crystal; symmetry; system; theory; remark; result; experiment
RuCoCuAl intermetallic; #99; [001], [110] shear strain component = +2.25%; PBEsol+SOC; -; net magnetic moment μ 0.39 μB per atom; -
Mn6S4SeTe; #8; -; DFT (LDA); not the ground state; net magnetic moment μ 2.43 μB per atom; -
sodium zirconium fluoride Na2ZrF6; #162; -; DFT-PBEsol; -; "frequency of the lowest Γ-point optical mode (negative values denote imaginary frequencies) 75.99 cm⁻¹; mean electronic dielectric constant ε_∞ 2.101; n_∞ (orientational average) 1.450; birefringence Δn (n_e − n_o) 0.006"; -
AsTe; #225; uniaxial strain ε = -1% along [001]; DFT-r2SCAN; -; volume per atom 25.6 Å³/atom; -
TiFe2Al; P4/mmm; -0.75% biaxial strain in the (100) plane; DFT-PBEsol; -; net magnetic moment μ 0.13 μB per atom; unstrained TiFe2Al (phase not stated): saturation moment per atom = 0.0275 μB (4.2 K)
C34H54Te2; #2; -; rVV10; doubtful: the cell isn't fully relaxed; electron effective mass 1.52 m_e; -
Nb6C5N; #162; -; DFT-r2SCAN; -; formation enthalpy -0.73 eV atom⁻¹; -
Pt2ZnSn4 intermetallic; #166; lattice fixed to that of Pt2AuSn4; OFR2; -; calculated energy band gap 0.00 eV; -
LuGaO3; Pm-3m; -; DD-RSH-CAM; -; calculated energy band gap 5.58 eV; -
monoclinic Y2O3; -; under an applied pressure of 5 GPa; DFT-r2SCAN; -; volume per atom 13.3 Å³/atom; Y2O3 (Ia-3) at ambient pressure: volume = 14.90 Å³/atom (295 K, diffraction)
Ti10B5CSi4; #6; uniaxial strain ε = +0.5% along [100]; DFT-r2SCAN; -; "density of states within about 0.4 eV of the Fermi energy 0.436 states/eV per atom; strain energy E_s 0.121 meV atom⁻¹; uniaxial stress (tension positive) 0.863 GPa"; -
AgCd2InS4; I-42m; -; DFT-r2SCAN; -; frequency of the lowest Γ-point optical mode (negative values denote imaginary frequencies) 41.25 cm⁻¹; -